Within optPBE-vdW, 1T-NbS$_{2}$ is found to have a N(E) within ~0.4 eV of E$_{F}$ of 0.547 states/eV per atom.
Within DFT (LDA), orthorhombic perovskite SrNbO$_{3}$ is found to have a N(E) within ~0.4 eV of E$_{F}$ of 0.273 states/eV per atom.
Within DFT (r2SCAN), Ge incorporated on the W sublattice in D019 WCo$_{3}$ (1 out of 6) is found to have a N(E) within ~0.4 eV of E$_{F}$ of 0.664 states/eV per atom, a near-E$_{F}$ spin polarization of -18.36 % and a maximum local spin moment of 0.658 μB.
A neutral Ta-site vacancy (next to 8 Mo) in TaMo (space group P4mm) (supercell of 24 atoms) was studied in DFT (r2SCAN), where its N(E) within ~0.4 eV of E$_{F}$ equals 0.805 states/eV per atom.
In the lab, MnCo2Ge (Fm-3m) shows an ordered moment of 3.25 μB (for Mn, XMCD). Within DFT (PBEsol), full-Heusler MnCo$_{2}$Ge is found to have a N(E) within ~0.4 eV of E$_{F}$ of 0.412 states/eV per atom, a near-E$_{F}$ spin polarization of 60.50 % and a maximum local spin moment of 2.902 μB.
Within DFT (LDA), Sb incorporated on the Si sublattice in Fe$_{2}$GeSi (space group P4/mmm) (1 out of 8) (remark: doubtful: the average over energy may be far from the value at the Fermi level itself, and can even change the other way) is found to have a N(E) within ~0.4 eV of E$_{F}$ of 0.700 states/eV per atom.
Lu incorporated on the Ta sublattice in TaMoN (space group P4/nmm) (1 out of 8) was studied in DFT (r2SCAN), where its N(E) within ~0.4 eV of E$_{F}$ equals 0.246 states/eV per atom.
Within hybrid DFT (HSE06), CoAuSn$_{2}$ (space group P-3m1) is found to have a N(E) within ~0.4 eV of E$_{F}$ of 0.391 states/eV per atom, a Hill shear modulus of 46.30 GPa, an isotropic Young's modulus in the Voigt–Reuss–Hill (VRH) scheme of 122.6 GPa, a stiffness matrix element C11 of 168.5 GPa, a stiffness matrix element C12 of 95.05 GPa and a stiffness matrix element C13 of 73.40 GPa.